Simulation summary

MgGeN2 in R-3m, #166, S_N defect, 1 in 14 by SevenNet-l3i5 (machine-learned potential) -> energy of substitution 1.5 eV
AgInSTe in R3m, #160 by DFT-PBEsol -> atomic volume 23 Å^3/atom
ZnHgCd2Te4 in C2 by DFT-PBEsol -> atomic volume 33 Å^3/atom
(110) W2CoNi surface in Pmmm, #47, 8.7 Å film by DFT-PBE -> average nearest-neighbor distance ⟨d_NN⟩ 2.558 Å, slab thickness between the outermost nuclei 6.466 Å, minimum distance between any two atoms 2.528 Å
GaAlInP3 in P3m1, #156, Zn_Al defect, 1 in 4 by DFT-PBEsol -> cell parameter a 3.935 Å, lattice constant c 9.740 Å, avg. dopant–NN distance (4 neighbors) 2.363 Å, volume change per atom -0.718 %
BP in P-6m2, sheet, 2 layers by rev-vdW-DF2 (remark: doubtful) -> conduction band minimum below the vacuum level 4.6 eV
CaCrF4 in I4/mcm, #140, Cl_F defect, 1 in 16 by DFT-HSE06 -> computed widest gap in the density of states around E_F 4.151 eV, computed HOMO-LUMO gap 4.151 eV, total magnetic moment per cell 16 μB, largest single-site spin moment (m_max) 3.725 μB
(110) fcc Ca surface, 17.4 Å film by DFT-PBEsol -> average nearest-neighbor distance ⟨d_NN⟩ 3.813 Å, slab thickness between the outermost nuclei 15.30 Å, minimum distance between any two atoms 3.784 Å
ordered Al0.25In0.5Ga0.25Te in I222, #23 by DFT-HSE06 (remark: doubtful: the step to a band edge, which was taken from another method's bands, may not hold here) -> computed bandgap 0.0 eV
SiSSe in P3m1, #156, 2D form, 1 layer by optB86b-vdW -> computed bandgap 0.7 eV
V3MoO6 in R3, #146 by DFT-PBE (remark: doubtful: it includes the strain energy of another functional's geometry) -> formation energy from the elements -2.1 eV atom⁻¹
Hf5Al2C3 in R-3m, #166, Nb_Hf defect (site 3 of 3), 20% Nb by DFT-PBE -> density of states within about 0.4 eV of the Fermi energy 0.306 states/eV per atom
Cd2HgS2Te in P3m1, #156, Cl_S defect (next to 3 Cd and 1 Hg), 1 in 8 by DFT-PBEsol -> energy of substitution 0.2 eV
YTaO4 in I-4m2, neutral O vacancy (next to 1 Ta and 2 Y), 30-atom cell by B3LYP -> computed HOMO-LUMO gap 0.000 eV
Al2B3P5 in Cm, #8 by PET-MAD-S 1.6 (machine-learned potential) -> atomic volume 15 Å^3/atom
Sc2Ge2S5 in P-3m1, #164, Cl_S defect (next to 3 Ge and 3 Sc), 1 in 20 by rev-vdW-DF2 (remark: doubtful: the cells may differ in a second way, such as a distortion that only some of them made, so their differences needn't come from the stated change) -> cell parameter a 3.747 Å, lattice constant c 15.56 Å, avg. dopant–NN distance (6 neighbors) 2.874 Å, volume change per atom 1.714 %
C15 NbCr2 in Fd-3m, neutral Nb vacancy, 24-atom cell by DFT-r2SCAN (remark: doubtful) -> density of states within about 0.4 eV of the Fermi energy 0.807 states/eV per atom
Hf2CS in R-3m, Br substituting for S, 1 in 7 by DFT-PBE -> energy of substitution 2.3 eV
LiAlSiGeO6 in C2 by SevenNet-0 (machine-learned potential) -> atomic volume 11 Å^3/atom
PdTe2 in Pa-3 by DFT-PBEsol -> cell parameter a 6.565 Å
ordered TiSeS0.5Te0.5 in P3m1, #156 by LDA (VWN) -> density of states within about 0.4 eV of the Fermi energy 0.647 states/eV per atom
(101) tetragonal BaFe2As2 surface in I4/mmm, #139, 7.6 Å film by DFT-r2SCAN (remark: doubtful) -> work function Φ 3.2 eV; vs experiment: BaFe2As2 (122-type iron arsenide, I4/mmm): work function 1.8 eV ((001) face, photoemission spectroscopy)
(10-10) MoAl5 surface in P6_322, #182, 12.7 Å film by DFT-PBEsol -> average nearest-neighbor distance ⟨d_NN⟩ 2.681 Å, slab thickness between the outermost nuclei 11.31 Å, minimum distance between any two atoms 2.581 Å
(11-20) ordered Cd0.5Zn0.5O surface in R3m, #160, 3.4 Å film by DFT-PBE -> ionization potential (IP) 5.5 eV